Calculated properties

compound  space group  system  expt.  method  remark  result
GaCd2CuTe4  No. 31  -  -  M11  -  calculated direct gap Eg,dir 5.706 eV; median optical transition energy 9.560 eV
YScAu2Si2  P3m1  at 8 GPa  -  DFT-LDA  -  electronic DOS in a window of about ±0.2 eV centered on the Fermi energy 0.375 states/eV per atom
TaVMoGa4  I-4m2  -  -  DFT-LDA  doubtful: it includes the strain energy of another functional's geometry  heat of formation -0.15 eV/atom
Hg6S5Se  No. 157  -  -  HSE  -  calculated direct gap Eg,dir 0.331 eV
V3Se2Te4  No. 187  -  -  HSE  -  largest local magnetic moment (spin contribution) 1.472 μ_B
lithium orthoantimonate  No. 12  -  -  HSE  doubtful  directionally averaged hole effective mass (harmonic mean) 1.997 m₀
palmierite-type Nb2Ba3O8  -  +1% biaxial strain in the (0001) plane  -  r²SCAN  -  (0001) out-of-plane strain -0.665 %
ScPtCoCu  Pmmm  -  -  GGA-PBEsol  -  atomic volume 13.6 Å³ per atom
chalcopyrite-type zinc tin antimonide  -  +1.5% uniaxial strain along [100]  -  GGA-PBEsol  -  energy relative to the unstrained structure 0.895 meV/atom; tension-positive uniaxial stress 0.662 GPa
Zn7S2Te5  No. 160  -  -  MACE-MPA-0 (machine-learned potential)  -  heat of formation -0.53 eV/atom
Sn3Sr4O10  No. 139  +2.4% biaxial strain in the (100) plane, other dimensions held  -  r2SCAN50  -  calculated direct gap Eg,dir 6.855 eV
RuCo2GeSi2  Amm2  -  -  r²SCAN  -  calculated energy band gap 0.00 eV
Ta3Hf2Mo3C8  No. 10  -  -  r²SCAN  without LO-TO splitting  highest-frequency Γ mode without LO–TO splitting 707 cm^-1
Pb2SnBeTe4  C2/m  -  -  GGA-PBEsol  -  atomic volume 28.8 Å³ per atom
Ba2Ag4Sn3Bi  P-4m2  -  -  GGA-PBEsol  -  heat of formation -0.42 eV/atom
n = 2 Ruddlesden–Popper Hf2Ba3S7  -  -  -  vdW-DF  -  calculated energy band gap 0.73 eV
AlGa4B3P8  No. 25  -  -  HSE  -  calculated direct gap Eg,dir 1.189 eV
Ge4SPoTe2  No. 42  +2.4% biaxial strain in the (001) plane  -  HSE  -  calculated energy band gap 0.49 eV
Mn4Sc2SiGeC2  No. 38  +2.25% shear strain between [100] and [001]  -  r2SCAN+rVV10  -  net spin moment 0.69 μB/atom
SnTi3  No. 221  +0.8% biaxial strain in the (001) plane  -  HSE  -  mean magnitude of the group velocity on the Fermi surface 2.255 10⁵ m/s; energy relative to the unstrained structure 0.813 meV/atom; average in-plane normal stress (+ tensile, − compressive) 0.737 GPa
V3MnSe8  R-3m  -  -  r2SCAN+rVV10  not the ground state  electronic DOS in a window of about ±0.4 eV centered on the Fermi energy 0.424 states/eV per atom; spin polarization P close to the Fermi level 73.36 %; largest local magnetic moment (spin contribution) 3.369 μ_B
Cd6Zn3BeS2Te8  No. 1  -  -  r²SCAN  -  atomic volume 29.5 Å³ per atom
stannite-type silver zinc tin sulfide  -  -  -  GGA-PBEsol  -  atomic volume 22.3 Å³ per atom
PtNi3Nb6  No. 38  at 8 GPa  -  SG4  -  electronic DOS in a window of about ±0.2 eV centered on the Fermi energy 0.690 states/eV per atom
Te2SbAsCl2  Cm  -  -  rVV10  -  conduction-band effective mass 0.21 m₀
Sc2Ni4AlSi3  P-4m2  +1.12% shear strain between [110] and [001]  -  MS-PBEl  -  electronic DOS in a window of about ±0.2 eV centered on the Fermi energy 0.557 states/eV per atom
TiBi  P213  -  -  GGA-PBEsol  -  atomic volume 20.9 Å³ per atom
Co2KS2  No. 139  -  -  r2SCAN+rVV10  -  atomic volume 18.1 Å³ per atom
C2H6Cl2SO  No. 4  at 6 GPa  -  DFT-LDA  -  calculated energy band gap 2.42 eV
C14H10Cl4FeO2S7  No. 2  at 4 GPa  C14H10Cl4FeO2S7 (P-1) at ambient pressure: volume = 14.71 Å³/atom (296 K, diffraction)  MACE-MPA-0+D3(BJ) (machine-learned potential)  -  atomic volume 12.3 Å³ per atom
InGa2AlP2N2  P2  -1% uniaxial strain along [010]  -  r²SCAN  -  cell length a 5.110 Å; length of lattice vector b 4.993 Å; c-axis lattice parameter 5.122 Å; ρ_calc 4.718 g/cm³; mean nearest-neighbour distance 2.102 Å; shortest bond length from P to its first coordination sphere 2.292 Å
Sb7O5F11  C2  at 2.5 GPa  -  evGW0@r2SCAN  -  calculated energy band gap 5.66 eV